Simulation summary

Q: What does SevenNet-l3i5 (machine-learned potential) give for Ag4Pb2HfSnSe8 (C2)?
A: The enthalpy of formation is -0.4 eV atom⁻¹.

Task: estimate the DFT (LDA) result for ordered Mg0.5Cd0.5Te (I-42d).
Answer: bulk modulus B0 43 GPa

In experiments on SiO2 (amorphous), the electron affinity is 0.9 eV (298 K).
Q: What does DFT (PBEsol) give for the (001) surface plane of low cristobalite (SiO2) (slab thickness = 8.8 Å)?
A: The EA is 4.4 eV.

Task: estimate the DFT (PBEsol) result for a sheet of WMoSe4 (Pmmn) (1 layer).
Answer: ionization potential 5.2 eV

Q: What does DFT (PBEsol) give for YLuO3 (R3c) (remark: doubtful)?
A: The harmonic mean of the directional hole effective masses is 1.791 m0.

Task: estimate the revPBE result for the (110) surface of Cd2SSe (P4/mmm) (11.0 Å film).
Answer: EA 4.8 eV

Task: estimate the DFT (PBE) result for ordered InP0.5Sb0.5 (R3m).
Answer: mean atomic volume 31 Å³ per atom

Q: What does HSE06@PBE give for CsRbSiBrI5 (010) (Imm2) (slab thickness = 7.9 Å)?
A: The EA is 4.7 eV.

Q: What does GFN1-xTB (tight binding) give for substitutional B on the Si site (site 1 of 3) in Si3C (Imm2) (3.33% B doping)?
A: The density of states within about 0.4 eV of the Fermi energy is 0.137 states/eV per atom.

Q: What does DFT (r2SCAN) give for substitutional Se on the Br site in AuBr (Fddd) (doped at 1 in 16, biaxially strained by +2% in the (110) plane)?
A: The total magnetization of the cell is 1 Bohr magnetons and the largest atomic spin magnetic moment is 0.373 Bohr magnetons.

Task: estimate the MACE-MPA-0 (machine-learned potential) result for RuPdSi4 (11-20) (R-3m) (slab thickness = 8.1 Å).
Answer: E_surf 1.1 J m-2

Q: What does SevenNet-l3i5 (machine-learned potential) give for Ti3CoPd2Ge3 (Amm2)?
A: The lowest optical phonon frequency at Γ (imaginary shown as negative) is 77.78 cm^-1.

Task: estimate the DFT (PBE) result for SnGeSi (100) (Imm2) (H-terminated 6.2 Å slab).
Answer: EA 3.4 eV

Q: What does DFT (PBE) give for a neutral N vacancy defect (site 4 of 4) in ordered Ge1.5Si1.5N4 (Imm2) (28-atom supercell)?
A: The mean outward relaxation of the nearest neighbours around the defect is 0.030 Å and the maximum atomic displacement in the host lattice is 0.126 Å.

Q: What does DFT (PBE) give for B2 TiCo (remark: doubtful)?
A: The mean atomic volume is 13 Å³ per atom.

Q: What does DFT (PBEsol) give for SnSb (P4/mmm) (remark: doubtful)?
A: The average vF is 11.71 10⁵ m/s.

Q: What does DFT (LDA) give for substitutional Sb on the Sn site (site 1 of 3) in ordered Sn0.5Si0.5C (P3m1) (substituted fraction x = 1/9) (remark: doubtful)?
A: The total magnetization of the cell is 0.001 Bohr magnetons and the largest atomic spin magnetic moment is 0.000 Bohr magnetons.

Q: What does DFT (r2SCAN) give for In3P2As (100) (Imm2) (slab thickness = 8.4 Å)?
A: The calculated energy gap is 1.5 eV.

Q: What does WC give for a nanosheet of ordered Hf0.75Zr0.25S2 (P-3m1) (1 ML)?
A: The calculated energy gap is 1.1 eV.

Q: What does RPBE give for ZrSi2 (001) (Fddd) (slab thickness = 4.5 Å) (remark: doubtful: it includes the strain energy of another functional's geometry)?
A: The E_surf is 1.5 J m-2.

Task: estimate the GFN1-xTB (tight binding) result for zinc-blende Sn0.5Ge0.5.
Answer: mean atomic volume 28 Å³ per atom

Q: What does PBEsol+D3(BJ) give for a (110)-oriented film of LiZnP (around 8 angstroms thick, outermost lithium swapped out for mercury)?
A: The density of states within about 0.2 eV of the Fermi energy is 0.367 states/eV per atom.

Experimentally, Zr2Ni (I4/mcm) has a = 6.47, c = 5.24 Å (CuAl2 type, X-ray diffraction).
Task: estimate the DFT (LDA) result for Zr2Ni (I4/mcm).
Answer: a-axis lattice constant 6.368 Å and lattice constant c 5.092 Å

Q: What does PBE+D3(BJ) give for AlB3P2As2 (11-20) (R3m) (slab thickness = 3.4 Å)?
A: The EA is 4.0 eV.

Task: estimate the DFT (PBE) result for the (11-20) surface of TaNb2HfC3 (R3m) (7.9 Å film).
Answer: E_surf 3.0 J m-2

Measurements on Bi2S3 (Pnma) find a volume of 25.11 Å³/atom (diffraction).
Task: estimate the r²SCAN+D4 result for Bi2S3 (C2/m).
Answer: mean atomic volume 26 Å³ per atom

As measured, the (10-10) surface of Ru (P63/mmc) has a work function of 4.6 eV (single crystal, (10-10) face, recommended from several methods).
Q: What does DFT (PBEsol) give for the (10-10) surface of hcp Ru (P63/mmc) (11.7 Å film)?
A: The work function φ is 4.9 eV.

Task: estimate the DFT (PBE) result for Mg2Pt3O8 (0001) (R-3m) (slab thickness = 4.8 Å).
Answer: EA 2.7 eV

Q: What does HSE06@PBE give for a nanosheet of CdCl2 (P-4m2) (4-layer slab)?
A: The EA is 4.4 eV.

Q: What does DFT (LDA) give for a nanosheet of Janus SnSSe (2-layer slab) (remark: doubtful)?
A: The ionization potential is 6.0 eV.

Experimentally, Co3Se4 (C2/m) has a = 12.1, b = 3.57, c = 6.18 Å (powder, diffraction, on the paper's own axes). Experimentally, Co3Se4 (bornhardtite, Fd-3m) has a density of 6.17 g/cm³.
Task: estimate the DFT (PBEsol) result for Co3Se4 (C2/m).
Answer: a-axis lattice constant 11.54 Å, unit cell dimension b 3.518 Å, lattice constant c 6.050 Å, crystal density 7.640 g/cc, average nearest-neighbour interatomic distance 2.344 Å and conventional unit-cell parameter β 119.3 °

When undoped GaP (cubic, F-43m) is measured, the band gap is 2.26 eV (300 K).
Task: estimate the hybrid DFT (HSE06) result for a neutral Ga vacancy in zinc-blende GaP (F-43m) (32-atom cell) (remark: doubtful: the moment doesn't fit the electron count, so bands are partly filled on this k-mesh).
Answer: calculated widest band gap in the vicinity of the Fermi level 1.704 eV, calculated E_LUMO − E_HOMO 0.000 eV, total magnetization of the cell 0.750 Bohr magnetons and largest atomic spin magnetic moment 0.092 Bohr magnetons